DFT results

formula	symmetry	case	measured	functional	remark	result
TeO3	R-3c	-	optical gap 3.1 eV (at an unstated temperature, by diffuse reflectance)	HSE	-	calculated bandgap 3.0 eV
BaBeO2	Cmcm	-	-	r²SCAN	-	ρ 3.93 g/cm³; energy relative to the most stable decomposition products 62 meV atom⁻¹; cohesive energy per atom 5.73 eV per atom
Sc2 Se1	Pnma, #62	-	-	r²SCAN	-	calculated bandgap 0.0 eV
Ca8 Pt1	Fm-3m, #225	-	-	r²SCAN	-	shear modulus μ 10 GPa; elastic modulus 25 GPa
N5 Na1 Nb2 Ti2(3 0 -1)	C2/m, #12	-	-	r²SCAN	-	specific surface energy 1.1 J m⁻²
Bi1 Cu1 O2	C2/m, #12	-	-	r²SCAN	-	magnetic moment per atom 0.0 μB per atom
Co7NiGe16	Fm-3m	-	-	r²SCAN	-	ΔHf 0.0 eV per atom
Hf2 K1 Se4	P21/m, #11	-	-	r2SCAN+rVV10	-	bulk modulus K 36 GPa
Ca3 Pb1 S4	C2/m, #12	-	-	HSE	-	calculated bandgap 3.0 eV
Co2 Pd1(1 0 3)	I4/mmm, #139	-	-	r²SCAN	-	specific surface energy 1.9 J m⁻²
Mn8Co13Sb8	I-4m2	(100) surface	-	r²SCAN	-	specific surface energy 1.5 J m⁻²
As3 Rh4 Se5	R3, #146	-	-	r²SCAN	-	magnetic moment per atom 0.0 μB per atom
Ag2 Be1 Pb1 S4	I-4, #82	-	-	r2SCAN+rVV10	-	magnetic moment per atom 0.0 μB per atom
Ba2 Mg1 O3	Immm, #71	-	-	r2SCAN+rVV10	-	cell volume per atom 17 Å^3/atom
C5 N4 U2 Zr7	Immm, #71	-	-	r²SCAN	-	ΔHf -1.3 eV per atom
Na6WO4(O2)2	P21/m	-	-	r²SCAN	-	magnetic moment per atom 0.0 μB per atom
As2 Ga1 In1(1 3 0)	Pmc21, #26	-	-	r²SCAN	-	specific surface energy 0.5 J m⁻²
HfIrGa5	P4/mmm	-	-	r²SCAN	-	bulk modulus K 127 GPa
CrNbMo2O10	P4/n	-	-	r2SCAN+U	-	maximum atomic magnetic moment μ_max 2.35 μB; magnetization 0.00 T; energy gain of the FM state over the most stable alternative spin configuration -9 meV per magnetic atom
Co16 Lu15 Ni17	F-43m, #216	-	-	r²SCAN	-	maximum atomic magnetic moment μ_max 1.75 μB; magnetization 0.38 T; modulus of the electron spin polarization P(EF) 32 %; energy gain of the FM state over the most stable alternative spin configuration 90 meV per magnetic atom
Br2 Cs2 Hf1 I4(1 0 1)	P42/mnm, #136	-	-	r2SCAN+rVV10	about 0.4 eV more on a face of like energy	electron affinity at the semilocal level 3.23 eV; semilocal ionisation potential IP = E_vac − EV 5.90 eV
C3 Hf2 Hg2 Zr2	P-3m1, #164	-	-	GGA-PBEsol	-	ΔHf -0.8 eV per atom
Hf2 Te2 Ti1	I4/mmm, #139	-	-	r2SCAN+D4	-	calculated bandgap 0.0 eV
B8 Li3 Ta3	R-3m, #166	-	-	r²SCAN	-	ρ 7.11 g/cm³; energy relative to the most stable decomposition products 48 meV atom⁻¹; cohesive energy per atom 6.13 eV per atom; density of states at the Fermi energy 0.23 per eV per atom